Calculated properties

SnO2 [P42/nmc], (100) surface, 14.4 Å film; HSE06; computed electronic band gap: 1.65 eV [lab value: bulk SnO2 (tetragonal, P42/mnm): band gap = 3.6 eV]
B2 CsCl; HSE06@PBE; computed electronic band gap: 6.65 eV [lab value: band gap = 8.3 eV]
Cs₂GeCl₆, (111) surface slab, roughly 11 angstroms thick; GLLB-SC; computed electronic band gap: 4.29 eV
(100) AgCuIn₂S₄ surface [I4̄], film 8.4 angstroms in thickness; HSE06; computed electronic band gap: 1.59 eV
(110) rock-salt AgCl surface [Fm3̄m], film 9.6 angstroms in thickness; PBE; computed electronic band gap: 0.91 eV [lab value: bulk AgCl (Fm-3m): band gap = 3.0 eV]
TiPI [P3m1]; HSE06; computed electronic band gap: 1.24 eV
CdI2-type SnSe₂, atomically thin sheet, 2 monolayers; HSE06@PBE; computed electronic band gap: 1.24 eV [lab value: bulk SnSe2 (P-3m1): band gap = 1.0 eV]
(100) monoclinic Ga₂O₃ surface, film 11.9 angstroms in thickness; PBE0@PBE; computed electronic band gap: 4.71 eV [lab value: bulk Ga2O3 (β, C2/m): optical gap = 4.7 eV (single crystal, (100) face, UV transmission)]
AgInTe2 [Fdd2]; RPBE; computed electronic band gap: 0.23 eV [lab value: AgInTe2 (I-42d): band gap = 0.96 eV]
Na₂LiAlF₆ [Fm3̄m]; PBE; computed electronic band gap: 6.57 eV
Au [Im3̄m]; SCAN; computed electronic band gap: 0.00 eV [lab value: Au (Fm-3m): band gap = 0 eV (a metal, no gap)]
InAlCTe [R3m], (11-20) surface, 5.4 Å film; PBEsol; computed electronic band gap: 0.00 eV